First-principles data

K2OsBr6 [C2/m] by PET-OMat-S (machine-learned potential) -> volume 32.9 Å³/atom [expt.: K2OsBr6 (Fm-3m): volume 30.35 Å³/atom (diffraction)]
Cs2S [Pnma] by PBEsol -> volume 38.5 Å³/atom [expt.: volume 39.93 Å³/atom (diffraction)]
Al3BNP3 [Cm] by r²SCAN -> volume 15.6 Å³/atom
Cu2Mn2Ga2Se5S [P1] by PET-OMat-S (machine-learned potential) (remark: not the ground state) -> volume 22.8 Å³/atom